HISS run on Hg2ZnTe3 (Cc, monoclinic) finished: calculated band gap by HISS = 0.89 eV, calculated excess of the least direct gap over the band gap by HISS = 0.00 eV
r2SCAN meta-GGA run on (001)-oriented CaC2-type barium dioxide surface finished: surface energy = 0.34 J/m²
r2SCAN+rVV10 run on germanium(IV) selenide (R-3m, rhombohedral) finished: bulk modulus = 37 GPa
r2SCAN+U run on MnV(P2O7)2 (P1, triclinic) (remark: without scattering by spins) finished: lattice thermal conductivity along a at 300 K by the Boltzmann equation in r2SCAN+U = 3.91 W/(m K), lattice thermal conductivity along b at 300 K by the Boltzmann equation in r2SCAN+U = 2.99 W/(m K), lattice thermal conductivity along c at 300 K by the Boltzmann equation in r2SCAN+U = 2.39 W/(m K), lattice thermal conductivity in its best direction at 300 K by the Boltzmann equation in r2SCAN+U = 4.14 W/(m K), mean lattice thermal conductivity with one isotope of each element at 300 K by the Boltzmann equation in r2SCAN+U = 2.97 W/(m K)
r2SCAN+rVV10 run on AgInSnS4 (Imma, orthorhombic) finished: volume = 22.3 Å³ per atom
r2SCAN meta-GGA run on (100)-oriented Sr4BiO7 surface (P21, monoclinic) finished: surface energy = 0.84 J/m²
HSE06 hybrid DFT run on K2CeCu2S4 (C2/m, monoclinic) finished: magnetic moment = 0.00 μB per atom
r2SCAN meta-GGA run on ScCoRu (Cmcm, orthorhombic) finished: largest atomic moment = 1.68 μB, magnetisation = 0.39 T, size of the spin polarisation at Fermi level = 30 %, lead of parallel spins over the best other order = 5 meV per magnetic atom
the bands' velocities (r2SCAN, with PBEsol's spin-orbit correction) run on Th3Ru2Al4 (P-62m), spin-orbit: if heavy finished: plasma energy in r2SCAN, with any correction for spin-orbit coupling = 3.02 eV
HSE06 hybrid DFT run on zinc-blende cuprous chloride (F-43m, cubic) finished: volume = 20.2 Å³ per atom; vs measured: volume = 19.90 Å³/atom (diffraction)
r2SCAN meta-GGA run on Ti4ON (Fdd2, orthorhombic), spin-orbit: if heavy finished: resistivity at 300 K of a square wire 8 nm wide in r2SCAN, with any correction for spin-orbit coupling = 34.3 μΩ cm
phonons alone in PBEsol, with the spins held in order, at 300 K run on CrZrTe4 (P2/m, monoclinic) finished: phonon-limited mean free path of electrons at 300 K = 10.7 nm, phonon-limited resistivity at 300 K = 45.22 μΩ cm
r2SCAN meta-GGA run on (10-4)-oriented Zr6Co2N surface (P21/c, monoclinic), spin-unpolarized finished: surface energy = 1.86 J/m²
r2SCAN+rVV10 run on YCuIn (P-62m, hexagonal) finished: volume = 20.6 Å³ per atom
Meep, on r2SCAN run on VPd12 (Im-3, cubic) finished: wire-grid extinction ratio at 248 nm = 19.8 dB, wire-grid transmittance at 248 nm = 45 %
the Bethe-Salpeter equation for an X-ray absorption spectrum (on r2SCAN's bands) run on perfluoropentacene (tetradecafluoropentacene) (remark: at one of F's 7 sites) finished: cross-section at the first peak of the F K edge by the Bethe-Salpeter equation = 0.45 Mb
r2SCAN meta-GGA run on (010)-oriented Dy3MgIn surface (Cmcm, orthorhombic) finished: work function = 3.20 eV
r2SCAN+rVV10 run on MgAlH5 (C2221, orthorhombic) finished: magnetic moment = 0.00 μB per atom
r2SCAN+rVV10 run on CaSn4Te5 (Immm, orthorhombic) finished: formation energy = -0.59 eV per atom
r2SCAN meta-GGA run on LiB6C (Amm2, orthorhombic) finished: shear modulus = 194 GPa, Young's modulus = 441 GPa
r2SCAN meta-GGA run on Ca3Zn (Cmcm, orthorhombic) finished: width of the clear window above the lowest plasmon = 0.00 eV, width of the hyperbolic range of photon energy = 0.00 eV, chroma C* = 2, lightness L* = 87, redness a* = 1, yellowness b* = 2
r2SCAN+rVV10 run on RbNbB2O6 (Pmn21, orthorhombic) finished: formation energy = -2.73 eV per atom
r2SCAN meta-GGA run on Mg3Pd4Bi (Im-3m, cubic) finished: magnetic moment = 0.00 μB per atom
AMSET (on HSE06's bands) run on NaSbP2S6 (P21, monoclinic) finished: mobility of electrons in the photodiode = 1.9 cm²/(V s), mobility of holes in the photodiode = 3.3 cm²/(V s)
r2SCAN meta-GGA run on SiSe (P21/c) finished: volume = 25.7 Å³ per atom
r2SCAN, with independent particles run on La3Cu4As4O2 (I4/mmm, tetragonal) finished: film's extinction coefficient k at 365 nm = 1.99, film's refractive index n at 365 nm = 2.34
r2SCAN meta-GGA run on K2Mg3SiP4 (C222) finished: magnetic moment = 0.00 μB per atom
r2SCAN meta-GGA run on Tl4Nb2O7 (P-3m1, trigonal) finished: bulk modulus = 29 GPa
r2SCAN meta-GGA run on SmRh3C (Pm-3m, cubic) finished: formation energy = -0.50 eV per atom
r2SCAN meta-GGA run on manganese gallium nitride (Pm-3m, cubic) finished: largest atomic moment = 3.14 μB, magnetisation = 0.64 T, size of the spin polarisation at Fermi level = 14 %, lead of parallel spins over the best other order = -108 meV per magnetic atom; vs measured: ordered moment = 2.34 μB (cubic, for Mn, 4.2 K)
r2SCAN with the coupling to phonons run on Zr2SnC MAX phase (P63/mmc) finished: Sommerfeld coefficient γ in r2SCAN = 4.59 mJ/(mol K²)
r2SCAN meta-GGA run on Cu3FeS4 (I-42m, tetragonal) finished: volume = 17.6 Å³ per atom